Simulation summary

With r2SCAN, we obtain for MgPt₂Zr (space group P4₂/mmc) a formation energy per atom of -1.0 eV per atom.
Calculations on rhombohedral perovskite AlBiO₃ with WC yield a calculated minimum direct energy gap of 3.030 eV.
With PBEsol, we obtain for Al₂Ca₆O (space group Fm-3m) a lowest q = 0 optical phonon frequency ν_opt (minus sign if imaginary) of -30.08 cm⁻¹.
Calculations on Na6CrFeSi2C2O14 (space group Pm) with r2SCAN (remark: not the ground state) yield a volume per atom of 11 A^3/atom.
Calculations on lithium trisilicate (space group Pbcm) (-1.6% [100] uniaxial strain) with r2SCAN yield a m_e* of 0.55 m₀.
With r2SCAN, we obtain for Fe₂La₂O₃S₂ (space group I4/mmm) (-2.4% [110] uniaxial strain) a lattice parameter a of 3.992 Å, a lattice constant c of 18.17 Å, a ρ_calc of 5.759 g/cm³, an average nearest-neighbor distance of 2.293 Å, a min. O–1NN distance of 1.996 Å and a maximum first-shell bond length around oxygen of 2.359 Å. In the lab, unstrained Fe2La2O3S2 (anti-Sr2MnO2Mn2Sb2 type, tetragonal, I4/mmm) shows a = 4.044, c = 17.879 Å (300 K, powder X-ray diffraction).
With B3PW91, we obtain for Mg2CdZn2O5 (space group I-4m2) a calculated minimum direct energy gap of 3.012 eV.
With PET-OMat-S (machine-learned potential), we obtain for Cd₆Mg₂S₅Se₃ (space group P3m1) a lowest q = 0 optical phonon frequency ν_opt (minus sign if imaginary) of 20.21 cm⁻¹.
Calculations on Si₂H₈N₂ (space group P2₁/c) (under 2 GPa) with r2SCAN+D3(BJ) yield a m_e* of 0.60 m₀.
With HSE06, we obtain for Ga₂Co₂Ca (space group I4/mmm) (at the lattice parameters of CaCo₂Si₂) an incompressibility of 146 GPa.
Calculations on boron monoselenide (space group F-43m) with HSE06 (remark: doubtful: it includes the strain energy of another functional's geometry) yield a relative total energy (R-3m phase taken as zero) of 1256 meV/atom.
With HSE06, we obtain for Y4PSb3 (space group Cmmm) a calculated electronic band gap of 0.0 eV.
With MACE-MPA-0 (machine-learned potential), we obtain for cadmium zirconate (space group R-3c) (remark: without LO-TO splitting) a highest optical phonon frequency at Γ of 706 cm⁻¹.
With LDA, we obtain for defect chalcopyrite mercury gallium selenide (+3% strain along [001], no Poisson relaxation) a hole eff. mass (directional harmonic avg.) of 0.225 m₀.
With r2SCAN, we obtain for cubic perovskite TaSrO₃ (space group Pm-3m) ((110) biaxial strain, ε = +1.5%) a D(E) averaged from about 0.2 eV below to about 0.2 eV above E_F of 0.234 states/eV per atom, an E(ε) − E(0) of 5.268 meV/atom and an average of the two in-plane principal stresses (tension taken as positive) of 4.318 GPa.
Calculations on LiNbRuPb (space group F-43m) with PET-OMat-S+D3(BJ) (machine-learned potential) (remark: without LO-TO splitting) yield a highest optical phonon frequency at Γ of 394 cm⁻¹.
Calculations on SnCs₃Sb₃ (space group Cm) with MACE-MPA-0 (machine-learned potential) (remark: without LO-TO splitting) yield a highest optical phonon frequency at Γ of 145 cm⁻¹.
Calculations on cesium manganese tribromide (space group P6₃/mmc) ((0001) biaxial strain, ε = -2%) with PBEsol+U (remark: not the ground state) yield a m_e* of 1.32 m₀.
Calculations on Ni12AlP3 (space group P4/mmm) (at 12 GPa) with r2SCAN yield a volumetric change of -4.720 %.
With SCAN, we obtain for CdAgF₃ (space group Pm-3m) a formation energy per atom of -1.7 eV per atom.
Calculations on PtPdMgGe₂ (space group I-4m2) with HSE12 yield a volume per atom of 18 A^3/atom.
Calculations on Ni₃Cu₃Mo₄ (space group P3m1) with optPBE-vdW yield a D(E) averaged from about 0.2 eV below to about 0.2 eV above E_F of 0.852 states/eV per atom.
With DD-RSH-CAM, we obtain for InMg₂SbN₄ (space group Pmn2₁) a calculated electronic band gap of 2.6 eV.
Calculations on Y8ON (space group C2) (+3% biaxial strain in the (010) plane) with r2SCAN yield a maximum first-shell bond length around nitrogen of 2.202 Å and a strain perpendicular to the (010) plane of -3.580 %.
With r2SCAN+SOC, we obtain for Ru₂TaMg (space group Fm-3m) a D(E) averaged from about 0.2 eV below to about 0.2 eV above E_F of 0.707 states/eV per atom.
Calculations on Pd₄CeCa₃ (space group P4/mmm) with r2SCAN yield a volume per atom of 22 A^3/atom.
With HSE06, we obtain for Sn₅Cu₆ (space group C2/c) a D(E) averaged from about 0.4 eV below to about 0.4 eV above E_F of 0.268 states/eV per atom.
With TPSS, we obtain for FeW₂B₂ (space group P4/mbm) (+1% [001] uniaxial strain) a D(E) averaged from about 0.2 eV below to about 0.2 eV above E_F of 0.452 states/eV per atom, an electron spin polarization in an energy window around E_F of -35.31 %, a largest atomic spin magnetic moment of 1.608 μB, an E(ε) − E(0) of 1.165 meV/atom and a uniaxial stress (tension positive) of 3.464 GPa.
Calculations on Sr2Pt3LiBi4 (space group P-4m2) with LDA yield a D(E) averaged from about 0.2 eV below to about 0.2 eV above E_F of 0.389 states/eV per atom.
With MACE-MPA-0 (machine-learned potential), we obtain for SnDyO (space group P4/nmm) (remark: not the ground state) a lowest q = 0 optical phonon frequency ν_opt (minus sign if imaginary) of 19.30 cm⁻¹.
With HSE06, we obtain for Mn₄CaBaP₄ (space group Pm) a D(E) averaged from about 0.2 eV below to about 0.2 eV above E_F of 0.305 states/eV per atom, an electron spin polarization in an energy window around E_F of 1.92 % and a largest atomic spin magnetic moment of 3.654 μB.
Calculations on TiScY₂O₆ (space group R-3) with HSE06 yield a net spin moment of 0.1 μ_B/atom.